Calculated properties

We ran DFT-r2SCAN on trigonal SiC (space group No. 156) and found that its pressure coefficient dω/dp of the highest optical phonon is 4.5 cm-1/GPa, its mode Grüneisen parameter γ of the highest optical phonon is 1.08, its lowest mode Grüneisen constant from 50 cm-1 upwards is -0.03 and its B is 228 GPa. In experiments on SiC (3C zinc blende, F-43m), the bulk modulus is 237 GPa (powder XRD in diamond anvil cell).
When rhombohedral K3B6O10Br (space group No. 160) is calculated with DFT-r2SCAN, the pressure coefficient dω/dp of the highest optical phonon is 5.4 cm-1/GPa, the mode Grüneisen parameter γ of the highest optical phonon is 0.21, the lowest mode Grüneisen constant from 50 cm-1 upwards is 0.0 and the B is 55 GPa.
When cubic VCrSr2O6 (space group No. 225) is calculated with r2SCAN+U, the pressure coefficient dω/dp of the highest optical phonon is 5.6 cm-1/GPa, the mode Grüneisen parameter γ of the highest optical phonon is 1.32, the lowest mode Grüneisen constant from 50 cm-1 upwards is 0.4 and the B is 185 GPa.
We ran r2SCAN+rVV10 on orthorhombic Sc2TeS2 (space group No. 71) and found that its pressure coefficient dω/dp of the highest optical phonon is 8.3 cm-1/GPa, its mode Grüneisen parameter γ of the highest optical phonon is 1.34, its lowest mode Grüneisen constant from 50 cm-1 upwards is -0.4 and its B is 54 GPa.
We ran DFT-r2SCAN on MnP-type FeAs (space group Pnma) and found that its pressure coefficient dω/dp of the highest optical phonon is 4.9 cm-1/GPa, its mode Grüneisen parameter γ of the highest optical phonon is 1.48, its lowest mode Grüneisen constant from 50 cm-1 upwards is 0.94 and its B is 93 GPa. In the lab, it shows a bulk modulus of 113.5 GPa (orthorhombic MnP-type, powder, 300 K, x-ray diffraction in diamond anvil cell).
When cubic Al18Ta2Mg3 (space group No. 227) is calculated with DFT-r2SCAN, the pressure coefficient dω/dp of the highest optical phonon is 6.9 cm-1/GPa, the mode Grüneisen parameter γ of the highest optical phonon is 1.53, the lowest mode Grüneisen constant from 50 cm-1 upwards is 0.3 and the B is 93 GPa.
We ran DFT-r2SCAN on trigonal In3Pt2 (space group No. 164) and found that its pressure coefficient dω/dp of the highest optical phonon is 3.2 cm-1/GPa, its mode Grüneisen parameter γ of the highest optical phonon is 2.33, its lowest mode Grüneisen constant from 50 cm-1 upwards is 1.8 and its B is 128 GPa.
When orthorhombic TiBaO3 (space group No. 20) is calculated with DFT-r2SCAN, the pressure coefficient dω/dp of the highest optical phonon is 5.0 cm-1/GPa, the mode Grüneisen parameter γ of the highest optical phonon is 0.76 and the B is 121 GPa. Experimentally, TiBaO3 (P4mm) has a bulk modulus of 161.92 GPa.